{"compound": "GeSn5", "space_group": "P3m1", "method": "DFT (PBE)", "DOS near EF (about ±0.2 eV) [states/eV per atom]": 0.088}
{"compound": "FeSi-type RuSi", "method": "WC", "computed bandgap energy [eV]": 0.23, "observed": "band gap 0.31 eV (activated resistivity)"}
{"compound": "NbWMo2S8", "space_group": "Imm2", "system": "+3% biaxial strain in the (010) plane", "method": "PBE+D3(BJ)", "total energy per atom referenced to zero strain [meV atom⁻¹]": 24.95, "average of the two in-plane principal stresses (tension taken as positive) [GPa]": 7.411}
{"compound": "Sr2MnPtO6", "space_group": "P4/mmm", "method": "DFT-LDA", "magnetization M [Bohr magnetons per atom]": 0.32}
{"compound": "ordered W0.5Mo0.5N", "space_group": "Pmm2", "system": "(001) plane strained biaxially by +3%", "method": "DFT (PBE)", "V/N [Å^3/atom]": 10.7}
{"compound": "CaMg2Sb2", "space_group": "P-3m1", "system": "(10-10) plane strained biaxially by -1.2%", "method": "PET-MAD-S 1.6 (machine-learned potential)", "V/N [Å^3/atom]": 27.9, "observed": "unstrained CaMg2Sb2 (P-3m1): volume 28.51 Å³/atom (diffraction)"}
{"compound": "B2 MgAg", "space_group": "Pm-3m", "method": "PBEsol+D3(BJ)", "DOS near EF (about ±0.2 eV) [states/eV per atom]": 0.264, "⟨vF⟩ [10⁵ m/s]": 13.39}
{"compound": "Mn2Fe2N", "space_group": "Cmmm", "method": "DFT (PBEsol)", "enthalpy of formation [eV per atom]": -0.12}
{"compound": "AuTlTe2", "space_group": "I-4m2", "system": "using the AgTlTe2 cell parameters", "method": "DFT (PBEsol)", "remark": "doubtful", "DOS near EF (about ±0.2 eV) [states/eV per atom]": 0.413}
{"compound": "WSSe", "space_group": "P-3m1", "system": "uniaxial [1-100] strain of -1.2%", "method": "PET-MAD-S 1.6+D3(BJ) (machine-learned potential)", "wavenumber of the lowest-lying optical phonon at the Brillouin zone centre (negative if imaginary) [cm⁻¹]": 17.50}
{"compound": "Ga3P2N", "space_group": "Cmc2_1", "system": "uniaxial [001] strain of +1.6%", "method": "vdW-DF-cx", "V/N [Å^3/atom]": 17.5}
{"compound": "LiVSiO4", "space_group": "Cmcm", "method": "PBE+U", "V/N [Å^3/atom]": 10.1}
{"compound": "AlNbO4", "space_group": "P-4m2", "method": "MACE-MPA-0 (machine-learned potential)", "wavenumber of the lowest-lying optical phonon at the Brillouin zone centre (negative if imaginary) [cm⁻¹]": 31.58}
{"compound": "ScBi2FeO6", "space_group": "C2/m", "system": "using the RuBi2FeO6 cell parameters", "method": "DFT (PBEsol)", "spin polarisation in the vicinity of the Fermi level [%]": -72.09, "highest spin magnetic moment among all atomic sites [μ_B]": 2.042}
{"compound": "CuSn5O6", "space_group": "Cm", "system": "under an applied pressure of 10 GPa", "method": "DFT-LDA", "DOS near EF (about ±0.4 eV) [states/eV per atom]": 0.261}
{"compound": "NbSi2C3", "space_group": "P3m1", "method": "MACE-MPA-0 (machine-learned potential)", "elastic modulus C44 [GPa]": 60.68, "Voigt-Reuss-Hill Poisson ratio ν_VRH": 0.298, "longitudinal sound speed in the polycrystalline material [km/s]": 7.887, "transverse acoustic velocity vT in polycrystalline form [km/s]": 4.228, "ΘD (elastic) [K]": 615.3}
{"compound": "Hg4SSe2Te", "space_group": "P3m1", "method": "DFT (PBEsol)", "compression modulus [GPa]": 49}
{"compound": "ordered HfS1.75Se0.25", "space_group": "R3m", "method": "TASK", "computed smallest direct gap [eV]": 1.395}
{"compound": "tetragonal BaO2", "method": "GLLB-SC", "computed smallest direct gap [eV]": 5.508}
{"compound": "ordered Si0.5Ge0.5", "space_group": "Ama2", "system": "uniaxial [100] strain of +1.6%", "method": "DFT-LDA", "remark": "without LO-TO splitting", "ω_max(Γ) [cm⁻¹]": 466, "observed": "Si0.5Ge0.5 (diamond-type random alloy, Fd-3m): highest zone-centre phonon 490 cm⁻¹ (film, 300 K, Raman scattering)"}
{"compound": "GeZr2NbO8", "space_group": "P-4m2", "method": "DFT (PBEsol)", "density ρ [g/cm3]": 6.103, "average distance from each atom to its closest neighbor [Å]": 2.000, "a-axis lattice constant [Å]": 3.523, "unit-cell edge length c [Å]": 10.43, "Ge-site bond length averaged over the 4 nearest neighbours [Å]": 1.983}
{"compound": "LaGaGe", "space_group": "I4_1md", "method": "AM05", "DOS near EF (about ±0.2 eV) [states/eV per atom]": 0.331}
{"compound": "L12 Fe3Ni", "method": "RPBE", "magnetization M [Bohr magnetons per atom]": 2.10}
{"compound": "ZrCrN2", "space_group": "P4/mmm", "system": "biaxially strained by +2.25% in the (001) plane, cell otherwise fixed", "method": "DFT (PBEsol)", "DOS near EF (about ±0.2 eV) [states/eV per atom]": 0.384, "⟨vF⟩ [10⁵ m/s]": 5.386, "spin polarisation in the vicinity of the Fermi level [%]": 28.27, "highest spin magnetic moment among all atomic sites [μ_B]": 2.646, "total energy per atom referenced to zero strain [meV atom⁻¹]": 18.54, "average of the two in-plane principal stresses (tension taken as positive) [GPa]": 12.33}